TaWMoP3 (P3m1), +4.5% uniaxial strain along [0001] by PBE (remark: doubtful: the k-mesh, or the interpolation on it, may be too coarse) -> density of states within about 0.2 eV of the Fermi energy 0.424 states/eV per atom
Pd2Ge (P63/mmc), at 6 GPa by PBEsol -> density of states within about 0.2 eV of the Fermi energy 0.495 states/eV per atom
barium manganese arsenide (I4/mmm, tetragonal) by PBEsol -> density of states within about 0.2 eV of the Fermi energy 0.220 states/eV per atom, max. atomic spin moment ms 3.075 μ_B; vs experiment: ordered moment 3.9 μB (ThCr2Si2 type, for Mn)
C4 Hf1 Y1 (Pmmm, orthorhombic), +0.5% biaxial strain in the (001) plane by PBEsol -> density of states within about 0.2 eV of the Fermi energy 0.207 states/eV per atom, strain energy per atom 0.939 meV atom⁻¹, mean in-plane stress σ∥ (positive = tensile) 3.113 GPa
SnNbMoSe6 (P3m1), at 4 GPa by rev-vdW-DF2 -> density of states within about 0.2 eV of the Fermi energy 0.394 states/eV per atom
O4 Ti1 V1 (I-4m2, tetragonal), -3.6% uniaxial strain along [001] by PBE (remark: doubtful: the average over energy may be far from the value at the Fermi level itself, and can even change the other way) -> density of states within about 0.2 eV of the Fermi energy 0.536 states/eV per atom, DOS spin polarization near EF 92.31 %
cobalt monoboride (Pnma, orthorhombic), -3.6% uniaxial strain along [100] by LDA (remark: doubtful) -> density of states within about 0.2 eV of the Fermi energy 0.110 states/eV per atom
Mo5 Ni1 (Cmmm, orthorhombic), at 7.5 GPa by LAK -> density of states within about 0.2 eV of the Fermi energy 0.846 states/eV per atom